First-principles data

Within r2SCAN+U, Na2Ca3V2F12 in Cm is found to have a volume of 13.7 Å³ per atom.

Within a test of r2SCAN+U's magnetic order (no splitting calculated), Cr2F5 in C2/c is found to have a mean altermagnetic splitting in HSE06 of 0.000 eV.

lithium fluoride in R3m was studied in DD-r2SCANH, where its excess of the least direct gap over the band gap by DD-r2SCANH equals 0.00 eV.

Within DFT (r2SCAN), GdLuS3 in Pnma (remark: the magnetic order is undecided) is found to have a net magnetic moment of 0.00 μB per atom.

Mn3Ga4Si3N10 in P1 was studied in DFT (r2SCAN), where its largest atomic moment equals 3.89 μB, its magnetisation equals 0.00 T and its lead of parallel spins over the best other order equals -139 meV per magnetic atom.

Sr2Os3B5 in C2 was studied in DFT-PBE, where its density equals 8.98 g/cm³, its energy above competing phases equals -42 meV/atom, its cohesive energy equals 6.28 eV/atom and its states at Fermi level equals 0.36 per eV per atom.

Within DFT (r2SCAN), GdCu4In in F-43m is found to have a largest atomic moment of 7.06 μB, a magnetisation of 0.00 T, a size of the spin polarisation at Fermi level of 0.0 % and a lead of parallel spins over the best other order of -6 meV per magnetic atom. In the lab, it shows an ordered moment of 6.9 μB (for Gd, 2 K, hot-neutron powder diffraction).

Al(OH)3 in P31m was studied in r2SCAN+rVV10, where its theoretical least direct gap equals 5.63 eV.

Lu2AgCuSe4 in P2/m was studied in DFT (r2SCAN), where its formation energy equals -1.35 eV per atom.

SrGeOTeS in P212121 was studied in HSE06+D3, where its theoretical least direct gap equals 2.97 eV and its density equals 4.81 g/cm³.

Within DFT (r2SCAN), Nb6SbTe in Pm-3 is found to have a formation energy of -0.31 eV per atom.

Within DFT (r2SCAN), CsCr5Se8 in C2/m is found to have an energy above competing phases of 37 meV/atom.

Within hybrid DFT (HSE06), B5PS4 in P3m1 is found to have a theoretical least direct gap of 3.47 eV and a density of 2.37 g/cm³.

Within DFT (r2SCAN), EuTiO3Br in C2/m is found to have a formation energy of -3.01 eV per atom.

FeGa2Se4 in P-42c was studied in r2SCAN+rVV10, where its volume equals 23.9 Å³ per atom.

stannite-type Cu2ZnSiTe4 was studied in hybrid DFT (HSE06), where its theoretical least direct gap equals 1.16 eV. Experimentally, it has a band gap of 1.47 eV (tetragonal).